Simulation summary

Task: estimate the RPBE result for the (010) surface of Tb2FeC4 in Ibam.
Answer: ΔE_ads(CO) at the RPBE level -0.93 eV

Q: What does DFT (r2SCAN) give for the (01-12) surface of Bi15Sc16HfS48 in R3?
A: The surface energy σ is 0.38 J/m2.

Q: What does DFT (r2SCAN) give for tetragonal ordered Mg0.5Cd0.5SnP2 in I-4?
A: The ion-clamped dielectric constant (r²SCAN) is 9.16.

Q: What does DFT (r2SCAN) give for tetragonal GaSiO3 in I4_1/a?
A: The crystallographic density D_x is 3.08 g/cm³, the ΔE vs. competing phases is 133 meV per atom and the cohesive energy is 5.59 eV/atom.

Task: estimate the DFT (r2SCAN) result for the S(i) defect in trigonal Nb2C in P-3m1 (remark: with one C atom pushed out of its site).
Answer: relaxation volume Ω_rel of an interstitial sulfur atom 11.9 Å³

Q: What does DFT (r2SCAN) give for tetragonal Pd5SiSb in P4/mmm?
A: The net magnetization is 0.00 μ_B/atom.

Q: What does r2SCAN+U give for Mg7PtMo16O32 in P1?
A: The B_0 is 153 GPa.

Q: What does a search for surface states (r2SCAN) give for Mg2Ge3O8 in R-3m?
A: The calculated total extent of surface states into the band gap is 0.00 eV, the calculated band gap narrowing due to occupied surface states is 0.00 eV and the calculated energy depth to which empty surface states extend into the bandgap is 0.00 eV.

Task: estimate the DFT (r2SCAN) result for Zr2MoSi2 in P4/mbm.
Answer: net magnetization 0.00 μ_B/atom

Task: estimate the hybrid DFT (HSE06) result for columbite-type MgNb2O6.
Answer: calculated band gap E_g 5.30 eV
When MgNb2O6 (Pbcn) is measured, the optical gap is 4.2 eV (single crystal, 15 K, optical absorption edge).

Task: estimate the an optimally tuned hybrid (PBE-based, with a spin-orbit correction) result for CaSnGeO5 in C2/c.
Answer: calculated band gap indirectness (E_dir − E_g) from the optimally tuned hybrid 0.02 eV

Task: estimate the DFT (r2SCAN) result for cubic MnAgSn in F-43m (elements: metals).
Answer: lowest antisite pair formation energy 0.61 eV